Compound	Space group	System	Method	Remark	Atomic volume [Å3/atom]	experiment
Cr3GaB4	Pmmm	+2.4% biaxial strain in the (001) plane	revTPSS	-	9	-
SnGe$_4$SSe$_4$	C2/m, #12	-	rev-vdW-DF2	-	24	-
AgGaOS	P3m1, #156	2.5 GPa	DFT (PBEsol)	-	16	-
KCuVN$_2$	P$\bar{4}$m2, #115	[110] axis strained uniaxially by +2%	DFT (PBEsol)	-	15	-
Cd$_5$Hg$_3$Te$_8$	Pm, #6	(010) biaxial strain, ε = -1.5%	DFT-LDA	-	33	-
anatase HfO$_2$	-	9 GPa	DFT (PBEsol)	-	13	HfO2 (P21/c) at ambient pressure: volume 11.53 Å³/atom (diffraction)
Sr$_6$Cr$_5$O$_{15}$	C2, #5	-	PBE+U	-	14	-
Hg₄SSeTe₂	Pm	1.5 GPa	DFT (PBE)	-	32	-
HfSb	Pm$\bar{3}$m, #221	-	CHGNet 0.3.0 (machine-learned potential)	-	22	-
In$_3$P$_2$As	P3m1, #156	(0001) biaxial strain, ε = +1%	DFT-LDA	-	26	-
delta1-MoN	-	-	DFT (PBEsol)	-	10	MoN (P63mc): volume 10.01 Å³/atom (diffraction)
InBN2	P3m1	-	DFT-LDA	-	10	-
B2 PtAl	-	(001) biaxial strain, ε = -0.75%	DFT-LDA	-	14	-
In$_2$Al$_5$P$_7$	R3m, #160	-	PET-OMAD-S (machine-learned potential)	-	22	-
BaSrZrSnO$_6$	F$\bar{4}$3m, #216	(001) biaxial strain, ε = +1.2%	DFT (PBEsol)	-	14	-
W$_2$MoSi$_6$	C222, #21	[001] axis strained uniaxially by -0.5%	DFT (PBE)	-	14	-
CsRbH$_2$	R$\bar{3}$m, #166	-	PET-MAD-S 1.6 (machine-learned potential)	-	29	-
BaCa$_7$Zn$_4$S$_{12}$	Pm, #6	-	DFT (PBE)	-	22	-
CoNiCu	I4mm, #107	-	AM05	-	11	-
LiPb	P$\bar{6}$m2, #187	-	PBE+D3(BJ)+SOC	-	23	LiPb (R-3m): volume 22.21 Å³/atom (diffraction)
MgZn5O6	R3	at 2 GPa	optB88-vdW	-	12	-
rock-salt SnSb	Fm$\bar{3}$m, #225	-	r²SCAN+rVV10	-	29	volume 28.79 Å³/atom (diffraction)
Si$_5$CGe$_4$	R3m, #160	(0001) biaxial strain, ε = +1%	DFT (PBEsol)	-	19	-
Pb$_3$Si	P3m1, #156	-	r2SCAN meta-GGA	-	36	-
CePtIn	P$\bar{6}$2m, #189	(0001) biaxial strain, ε = +1%	DFT-LDA	-	21	-
Ge$_3$Si$_7$	Imm2, #44	-	Tersoff (force field)	-	21	-
TaWS2Se2	P3m1	-	PBE+D3(BJ)	-	19	-
ZrSi	Cmmm, #65	-	DFT (PBEsol)	-	17	ZrSi (Cmcm): volume 17.49 Å³/atom (diffraction)
orthorhombic FeB$_4$	-	(100) biaxial strain, ε = -0.8%	DFT-LDA	-	7	unstrained FeB4 (Pnnm): volume 7.28 Å³/atom (diffraction)
AlPtCu$_2$	P2/m, #10	-	EAM (force field)	doubtful: it relaxed to a cell whose proportions differ from the given one's by over 8%	13	-
TiSn$_3$S$_8$	R$\bar{3}$m, #166	-	MACE-MPA-0 (machine-learned potential)	-	23	-
GaAlP$_2$	R3m, #160	-	PBE+D3(BJ)	-	20	-